Calculated properties

Q: What does PBEsol give for 2H delafossite copper indium oxide?
A: The Voigt–Reuss–Hill shear modulus is 37.01 GPa, the Hill Young's modulus EH is 101.7 GPa, the C11 is 178.3 GPa, the C12 is 77.58 GPa and the C13 is 109.2 GPa.

Q: What does PBEsol give for Ag2Al2SeS3 in C2, #5 (+3% biaxial strain in the (001) plane)?
A: The harmonic mean of the directional hole effective masses is 0.542 m_e, the elastic strain energy is 9.576 meV per atom and the average in-plane stress (σxx + σyy)/2 (tensile > 0) is 2.423 GPa.

Task: estimate the PBE0@PBE result for zinc metasilicate (ZnSiO3) in Ibam, #72 (+2% biaxial strain in the (100) plane, other dimensions held).
Answer: theoretical Eg^dir 6.164 eV

Q: What does PBEsol give for LiPSe2 in Cc, #9?
A: The formation energy per atom is -0.56 eV atom⁻¹.

Task: estimate the PBEsol result for intermetallic IrAl5Cu in P-6m2, #187.
Answer: theoretical VBM–CBM gap 0.00 eV

Q: What does PBEsol give for LiCaN (lithium calcium nitride) in Pnma, #62 (-1% biaxial strain in the (001) plane)?
A: The volume per atom is 13.8 Å³ per atom.

Q: What does PET-MAD-S 1.6 (machine-learned potential) give for strontium hydride (SrH2) in P42/mnm, #136?
A: The bulk modulus B0 is 28 GPa.
Measurements on SrH2 (P63/mmc) find a bulk modulus of 42.4 GPa (extrapolated to zero pressure from above about 7 GPa, at room temperature, by x-ray diffraction under compression, on a powder).

Q: What does PBE give for RuCo2Ni2Si10 in I4mm (at 12 GPa)?
A: The density of states within about 0.4 eV of the Fermi energy is 0.256 states/eV per atom.

Q: What does PBE give for CdSc4Te7 (cadmium scandium telluride) in P-3m1, #164?
A: The theoretical Eg^dir is 1.083 eV.

Task: estimate the PBEsol result for cadmium telluride (CdTe) (+3% shear strain between [110] and [001]).
Answer: elastic strain energy 1.887 meV per atom and shear stress τ 0.595 GPa

Q: What does PBE give for ZrSn3Se8 (zirconium tin selenide) in P-3m1, #164 (+1.5% uniaxial strain along [1-100])?
A: The theoretical VBM–CBM gap is 0.00 eV.

Q: What does r²SCAN give for IrGe (iridium germanide) in Pnma, #62?
A: The density of states within about 0.2 eV of the Fermi energy is 0.510 states/eV per atom.